When the tantalum carbide Ta5C3 (space group Cm) is calculated with r2SCAN meta-GGA, the atomic volume is 13 Å3/atom.

When the indium titanium tungsten nitride InTiWN2 (space group P4/nmm) is calculated with r2SCAN meta-GGA, the net magnetization is 0.0 Bohr magnetons per atom.

When the tantalum nitride Ta9N8 (space group P-6m2) is calculated with r2SCAN meta-GGA, the K0 is 327 GPa.

We ran r2SCAN meta-GGA on the (121) facet of calcium manganese oxide CaMnO3 (space group Pnma) and found that its specific surface energy is 1.3 J/m².

When antifluorite Li2S (space group Fm-3m) is calculated with r2SCAN meta-GGA, the ΔEf is -1.5 eV atom⁻¹. When Li2S (Fm-3m) is measured, the formation enthalpy is -441.4 kJ/mol (298 K).

When Ni2TeS2 (space group P1) is calculated with r2SCAN+rVV10, the crystal density is 5.68 g/cc, the E_hull (compound itself excluded from the hull) is 47 meV per atom, the crystal binding energy relative to isolated atoms is 4.08 eV atom⁻¹ and the D(EF) is 0.42 per eV per atom.

We ran DFT (PBEsol) on the Mn-Ga compound Mn5Ga2 (space group I4/mmm) and found that its G is 71 GPa and its Young's modulus of elasticity is 188 GPa.

When the calcium nickel oxide Ca4NiO5 (space group Pmc21) is calculated with HSE06 hybrid DFT, the ΔEf is -2.7 eV atom⁻¹.

When NiGaO3 (space group R3c) is calculated with r2SCAN+U, the largest atomic magnetic moment is 1.17 Bohr magnetons, the saturation magnetic polarisation Js is 0.25 T, the magnitude of the spin polarization at the Fermi level is 100 % and the energy gain of the FM state over the most stable alternative spin configuration is 60 meV per magnetic atom.

We ran r2SCAN+rVV10 on GeW2S6 (space group P-6m2) and found that its net magnetization is 0.0 Bohr magnetons per atom.

We ran r2SCAN+U+rVV10 on the lanthanum vanadium fluoride LaVF7 (space group P-1) (remark: the magnetic order is undecided) and found that its largest atomic magnetic moment is 0.78 Bohr magnetons, its saturation magnetic polarisation Js is 0.10 T and its energy gain of the FM state over the most stable alternative spin configuration is 0.0 meV per magnetic atom.

We ran r2SCAN meta-GGA on the manganese rhodium carbide Mn2Rh2C (space group P4/mmm) and found that its K0 is 190 GPa.